Simulation summary

orthorhombic TiSn7O16 [No. 69] by HSE -> calculated band gap including spin-orbit coupling 3.48 eV, density 6.65 g/cm3, decomposition energy ΔE_d (compound minus competing phases) 18 meV/atom
orthorhombic Hg2GeO4 [No. 70] by r²SCAN -> V/N 14.8 A^3/atom; vs measured: volume 14.35 Å³/atom (diffraction)
orthorhombic ScZr2V3N3 [No. 59], (001) facet by r²SCAN -> WF 2.56 eV
monoclinic Sr2CdIrO6 [No. 14] by HSE -> calculated bandgap 1.99 eV
orthorhombic BiAlO3 [No. 26] by r²SCAN -> V/N 11.7 A^3/atom
ZnIn4Al2SiP8 [P2] by r2SCAN+rVV10 -> net spin moment 0.00 μ_B/atom
tetragonal ZrTaC2 [No. 141] by r²SCAN (remark: 100% if the elements aren't told apart) -> Wulff area fraction of the main facet family 68 %
triclinic CuInSi4P4 [No. 1], (010) facet by r²SCAN (remark: may be polar) -> surface energy γ 1.08 J/m^2
cubic PtGeSe [No. 198], (110) facet by r²SCAN -> surface energy γ 1.25 J/m^2
LiCaAlN2 [P21/c] by r²SCAN -> density 2.98 g/cm3, decomposition energy ΔE_d (compound minus competing phases) -23 meV/atom, E_coh per atom 4.59 eV/atom
triclinic Cs4Ag2VAsTe8 [No. 2], (011) facet by r2SCAN+rVV10 -> surface energy γ 0.21 J/m^2
rhombohedral Mg12FeO13 [No. 148] by r2SCAN+U (remark: the magnetic order is undecided) -> net spin moment 0.15 μ_B/atom
InAlF6 [R-3] by r2SCAN+rVV10 -> G 40 GPa, Young's modulus (Y) 90 GPa
monoclinic V9S16 [No. 12] by r²SCAN -> G 17 GPa, Young's modulus (Y) 42 GPa
Os3B4 [P63/mmc], (10-11) surface by r²SCAN -> surface energy γ 3.06 J/m^2
tetragonal Ba2O(O2) [No. 141] by HSEsol -> calculated smallest direct band-gap energy E_g,dir 3.42 eV, calculated band gap including spin-orbit coupling 3.38 eV, density 6.04 g/cm3
tetragonal W2Ir [No. 136] by r²SCAN -> V/N 15.4 A^3/atom
monoclinic Ni2FeTe4 [No. 12] by r²SCAN -> density 7.55 g/cm3, decomposition energy ΔE_d (compound minus competing phases) 71 meV/atom, E_coh per atom 3.42 eV/atom, total DOS at the Fermi energy 0.62 per eV per atom
tetragonal ScTi4C5 [No. 87] by r²SCAN -> V/N 10.6 A^3/atom
ThP [Fm-3m] by r²SCAN -> ΔH_f -1.74 eV/atom; vs measured: formation enthalpy -83.2 kcal/mol (single crystal, 298 K)
monoclinic GaMoO3 [No. 15] by HSE06, on the structure from r2SCAN+U, of the electrons alone, at long wavelengths -> birefringence Δn 0.120, optical index n 2.030
tetragonal NbMo2Au2 [No. 139] by vdW-DF-cx -> density 13.74 g/cm3, decomposition energy ΔE_d (compound minus competing phases) 197 meV/atom, total DOS at the Fermi energy 0.80 per eV per atom
trigonal AlSi3C3NF [No. 164], (0001) facet by band alignment in G0W0 (on r2SCAN's bands) -> G0W0 ionization potential of the most stable surface 10.62 eV, electron affinity χ at the G_0W_0 level 8.26 eV
rhombohedral Cs2Li6HfTe6 [No. 148] by r2SCAN+rVV10 -> density 4.09 g/cm3, decomposition energy ΔE_d (compound minus competing phases) 118 meV/atom, E_coh per atom 3.29 eV/atom
rhombohedral ZrAl12 [No. 148] by r²SCAN -> bulk modulus K 94 GPa
CsSc3O5 [P-6m2] by r2SCAN+rVV10 -> density 4.61 g/cm3, decomposition energy ΔE_d (compound minus competing phases) 133 meV/atom, E_coh per atom 6.45 eV/atom
monoclinic NaCa3Mn6O16 [No. 8], neutral V_O center, in the oxygen-rich limit by r²SCAN -> formation energy 1.22 eV
YZrAsS [P4/nmm], (001) surface by r²SCAN -> surface energy γ 0.59 J/m^2
Zn2V3O8 [R-3m] by r2SCAN+U -> maximum atomic magnetic moment μ_max 0.83 μB, spontaneous magnetization 0.00 T, lowest energy among non-FM spin configurations, referenced to FM -1 meV per magnetic atom
Cu2Si2O5 [P2/c] by a learned potential, on a structure that the potential relaxed and DFT didn't -> equilibrium volume V_0 from ML force field relaxation only (no DFT relaxation) 14.61 A^3/atom, ΔE_f with both energy and relaxation from an ML potential instead of DFT -2.263 eV/atom, machine-learned force field energy above the hull of competing phases (MLFF-optimised geometry, not optimised by DFT) 48 meV/atom
Zr3TlC2S2 [R-3m] by r²SCAN -> G 32 GPa, Young's modulus (Y) 88 GPa
hexagonal Pd3Pt3SnSi2 [No. 174], (11-21) facet by RPBE (remark: on the PtSi side of (11−21), nearest to Pt and Si) -> activation barrier E_a for dissociating gaseous CO2 on the surface, calculated with the RPBE functional 0.83 eV, dissociative chemisorption energy of CO2 with fragments on neighbouring sites at the RPBE level 0.19 eV